compound & space group & case & functional & remark & result & measured \\
\hline
monoclinic InSe & - & - & r²SCAN & - & calculated band gap 0.9 eV & InSe (phase not stated): band gap = 1.3 eV (300 K) \\
AlGaNP & P3m1 & - & MACE-MPA-0 (machine-learned potential) & - & formation energy -0.5 eV/atom & - \\
Ta$_{3}$CN$_{2}$ & Amm2 & +0.8% uniaxial strain along [100] & GGA-PBEsol & doubtful: the average over energy may be far from the value at the Fermi level itself, and can even change the other way & density of states within about 0.2 eV of the Fermi level 0.221 states/eV per atom & - \\
alpha-Si$_{3}$N$_{4}$ & - & - & LDA & doubtful: it includes the strain energy of another functional's geometry & formation energy -1.4 eV/atom & formation enthalpy = -828.7 kJ/mol (powder, 298.15 K, fluorine combustion calorimetry) \\
Zn$_{3}$MgS$_{4}$ & Cm & - & GGA-PBEsol & - & formation energy -1.0 eV/atom & - \\
MoWN$_{2}$ & P-3m1 & +2.25% shear strain between [1-100] and [0001] & GGA-PBE & - & calculated band gap 0.0 eV & - \\
Al$_{3}$In$_{4}$ScN$_{8}$ & Pm & on the lattice of ScGa4Al3N8 & LDA & - & calculated smallest direct gap 1.518 eV & - \\
NiRu & R-3m & - & GGA-PBEsol & - & volume 12 Å³/atom & - \\
Ti$_{8}$CN$_{3}$ & C222 & +3% biaxial strain in the (001) plane & GGA-PBEsol & - & lattice constant a 6.018 Å; lattice constant b 9.060 Å; lattice constant c 5.715 Å; density 4.658 g/cm³; mean distance to the nearest neighbour 2.073 Å; shortest distance from C to its first shell of neighbours 2.088 Å & - \\
Mg$_{3}$S$_{2}$Se & P-3m1 & +2% biaxial strain in the (11-20) plane & PW91 & - & calculated band gap 1.8 eV & - \\
Ga2Al2PAs3 & P-4m2 & - & r²SCAN & - & lattice constant a 3.978 Å; lattice constant c 11.22 Å; density 4.199 g/cm³; mean distance to the nearest neighbour 2.427 Å; shortest distance from Al to its first shell of neighbours 2.396 Å; longest distance from Al to its first shell of neighbours 2.446 Å & - \\
SnGe$_{2}$WO$_{8}$ & Cmm2 & - & GGA-PBEsol & - & volume 11 Å³/atom & - \\
Mo$_{3}$VN$_{4}$ & P-3m1 & +2% biaxial strain in the (0001) plane & GGA-PBEsol & - & volume 10 Å³/atom & - \\
MoCo & Pm-3m & - & GGA-PBEsol & not the ground state & density 9.909 g/cm³; mean distance to the nearest neighbour 2.564 Å; lattice constant a 2.961 Å; mean distance from the Mo site to its 8 nearest neighbours 2.564 Å & - \\
Nd2Au2GaBi & P-6m2 & - & GGA-PBE & - & density of states at the Fermi level 7.919 states/eV per atom; spin polarisation near the Fermi level 95.00 %; largest spin moment on one atom 3.383 μB & - \\
AlHO$_{2}$ & - & 2D sheet & PET-OMAD-S (machine-learned potential) & without LO-TO splitting & highest zone-center phonon 1383 cm-1 & - \\